First-principles data

We ran WC on ZrTa3C4 [Pm-3m] and found that its atomic volume is 11.4 Å³/atom.
We ran r2SCAN meta-GGA on TaCr2Mn [F-43m] (+1.2% biaxial strain in the (111) plane) and found that its density of states within about 0.2 eV of the Fermi energy is 0.502 states/eV per atom, its mean carrier speed at the Fermi energy is 2.524 10⁵ m/s, its strain energy per atom is 3.979 meV per atom and its avg. in-plane stress (+ = tension) is 4.170 GPa.
We ran OFR2 on B2NAs [Pmn21] and found that its E_f is -0.05 eV atom⁻¹.
We ran r2SCAN+D3(BJ)-ATM on wakefieldite (YVO4) and found that its static k value is 11.0. Experiment gives it a static permittivity of 9.9 (polycrystal, microwave dielectric measurement).
When Ti2SiPTe2 [P-4m2] is calculated with DFT-LDA (remark: doubtful: it includes the strain energy of another functional's geometry), the E_f is -0.80 eV atom⁻¹.
When ScHf2NbO8 [I-4] is calculated with GGA-PBEsol, the Debye temperature derived from elastic moduli is 355.8 K.
When As2SSe2 [R-3m] (-2.25% biaxial strain parallel to (0001)) is calculated with rev-vdW-DF2, the strain energy per atom is 9.424 meV per atom and the avg. in-plane stress (+ = tension) is -3.047 GPa.
When Ga5Al2P3Sb4 [R3m] (pressurized to 4.5 GPa) is calculated with r2SCAN meta-GGA, the atomic volume is 23.6 Å³/atom.